DFT results

MS1 run on Ta₂V₃W (space group R3̄m) (remark: doubtful: it includes the strain energy of another functional's geometry) finished: E_form = -0.14 eV atom⁻¹
mBEEF run on Sn2GeC (space group P-6m2) (remark: doubtful: it includes the strain energy of another functional's geometry) finished: E_form = 0.70 eV atom⁻¹
GGA-PBEsol run on Mn5Ga (space group Cmmm) finished: E_form = -0.07 eV atom⁻¹
LDA run on NiVO₄ (space group C2/m) (remark: doubtful: it includes the strain energy of another functional's geometry) finished: E_form = -2.00 eV atom⁻¹
HSE run on YIrFeB₂ (space group I4̄m2) finished: E_form = -0.40 eV atom⁻¹
optB88-vdW run on BiSb₃Se₃ (space group R3̄m) (remark: doubtful: it includes the strain energy of another functional's geometry) finished: E_form = -0.24 eV atom⁻¹
HSE run on V₄Si₂CN (space group P3̄m1) finished: E_form = -0.74 eV atom⁻¹
r2SCAN+rVV10 run on InMnOSe (space group P4/nmm) (remark: doubtful: it includes the strain energy of another functional's geometry) finished: E_form = -0.90 eV atom⁻¹
PET-OMat-S (machine-learned potential) run on CuInSeS (space group C2), P1 ordering, 50% unlike pairs finished: E_form = -0.41 eV atom⁻¹
r²SCAN run on Li3BiO4 (space group I4/mmm) finished: E_form = -1.71 eV atom⁻¹
r2SCAN-L run on CdHfPd₂ (space group Fm3̄m) finished: E_form = -0.56 eV atom⁻¹
GGA-PBEsol run on HgSnS (space group P3m1) (remark: doubtful: it relaxed to a cell whose proportions differ from the given one's by over 8%) finished: E_form = -0.23 eV atom⁻¹
GGA-PBEsol run on Hf₄AuIn₃ (space group I4/mmm) finished: E_form = -0.31 eV atom⁻¹
LDA run on PbSn2ZnTe4 (space group Pmm2) finished: E_form = -0.22 eV atom⁻¹
PET-OMat-S (machine-learned potential) run on Zr₅MnRh₄ (space group P4/mmm) finished: E_form = -0.66 eV atom⁻¹
r²SCAN run on LaCr₇O₁₂ (space group Im3̄) (remark: doubtful: it includes the strain energy of another functional's geometry) finished: E_form = -2.45 eV atom⁻¹
RPA@PBEsol run on Ni₃Cd (space group Pmm2) (remark: doubtful: it includes the strain energy of another functional's geometry) finished: E_form = 0.15 eV atom⁻¹
RPA@r2SCAN run on Ir2GaB2 (space group I4/mmm) finished: E_form = -0.27 eV atom⁻¹
r²SCAN run on Zn₂In₂GaGe (space group P1̄), P1̄ ordering, 67% unlike pairs finished: E_form = 0.11 eV atom⁻¹
PET-MAD-S 1.6 (machine-learned potential) run on BiTe (space group Fm-3m) finished: E_form = -0.07 eV atom⁻¹; vs lab value: BiTe (P-3m1): formation enthalpy = -34 kJ/mol (298 K, EMF of concentration cells)
N12 run on AgInAl₂O₄ (space group P6̄m2) finished: E_form = -2.04 eV atom⁻¹
r²SCAN run on MgCd₃Nb₄Bi₄ (space group Amm2) finished: E_form = 0.03 eV atom⁻¹
GGA-PBEsol run on PdNi8CuSn2 (space group P3m1) finished: E_form = -0.03 eV atom⁻¹
r²SCAN run on GaBNP (space group C2/m) (remark: doubtful: it includes the strain energy of another functional's geometry) finished: E_form = -0.37 eV atom⁻¹
RPA@r2SCAN run on Ce2Co2TiGeH2 (space group P4mm) (remark: doubtful: it includes the strain energy of another functional's geometry) finished: E_form = -0.33 eV atom⁻¹
GGA-PBEsol run on Be2Si2P3Bi (space group C2) finished: E_form = -0.15 eV atom⁻¹
GGA-PBEsol run on BaScLiSSe₂ (space group Cmcm) finished: E_form = -1.83 eV atom⁻¹
r2SCAN+D3(BJ) run on In₂TeSe (space group P6̄m2) finished: E_form = -0.54 eV atom⁻¹
MACE-MPA-0 (machine-learned potential) run on LaY₂Sc₃O₉ (space group Cm) finished: E_form = -3.57 eV atom⁻¹
rVV10 run on Ba2MgCdAs4 (space group I-4m2) (remark: doubtful: it includes the strain energy of another functional's geometry) finished: E_form = -0.73 eV atom⁻¹
HSE run on HfSn₂PtS₈ (space group C2/m) (remark: doubtful: it includes the strain energy of another functional's geometry) finished: E_form = -0.70 eV atom⁻¹
PET-OMat-S (machine-learned potential) run on Ba₆NiMn (space group P3̄1c) (remark: not the ground state) finished: E_form = 0.24 eV atom⁻¹